First-principles data

DFT (r2SCAN) gives Mg3Ni2Ga (Fd-3m) a cell volume per atom of 15.5 Å3/atom. In the lab, it shows a volume of 15.80 Å³/atom (293 K, diffraction).
DFT (r2SCAN) gives Ti8V15O52(AsO4) (R3) a cell volume per atom of 15.3 Å3/atom.
HSEsol gives Ca7MnSn4Se16 (C2/m) a cell volume per atom of 27.3 Å3/atom.
DFT (r2SCAN) predicts that Re2FeSi (Imm2) has a cell volume per atom of 12.9 Å3/atom.
r2SCAN+rVV10 predicts that HgAu2GeTe2Se2 (C2) has a cell volume per atom of 27.4 Å3/atom.
DFT (r2SCAN) gives hexagonal perovskite Ba3MgIr2O9 a cell volume per atom of 13.6 Å3/atom.
r2SCAN+rVV10 gives Cu3GaTe4 (I-42m) a cell volume per atom of 25.6 Å3/atom.
r2SCAN+rVV10 gives ZnN2H4Te (P1) a cell volume per atom of 12.8 Å3/atom. In the lab, ZnN2H4Te (P21) shows a volume of 13.15 Å³/atom (293 K, diffraction).
DFT (r2SCAN) predicts that Ti2Nb3B6 (Amm2) has a cell volume per atom of 10.5 Å3/atom.
DFT (r2SCAN) gives Er2CO (C2/c) a cell volume per atom of 14.6 Å3/atom.
DFT (r2SCAN) predicts that HfSe2S (P21/m) has a cell volume per atom of 23.2 Å3/atom.
DFT (r2SCAN) predicts that HfTaN2 (P4/mmm) has a cell volume per atom of 11.1 Å3/atom.
r2SCAN+rVV10 predicts that CdSnF6 (R-3) has a cell volume per atom of 14.2 Å3/atom. Experimentally, it has a volume of 15.06 Å³/atom (diffraction).
DFT (r2SCAN) predicts that FeNiSb4 (P21/c) has a cell volume per atom of 20.9 Å3/atom.
DFT (r2SCAN) gives Mg17Al11Sn (Cm) a cell volume per atom of 20.1 Å3/atom.
DFT (r2SCAN) predicts that BaBe2N2 (I4/mcm) has a cell volume per atom of 13.4 Å3/atom.